Calculations on Rb2NaBiF6 (Fm-3m) with r²SCAN+rVV10 yield a volume of 17.7 Å³/atom. Measurements on Rb2NaBiF6 (Fm-3m) find a volume of 18.24 Å³/atom (diffraction).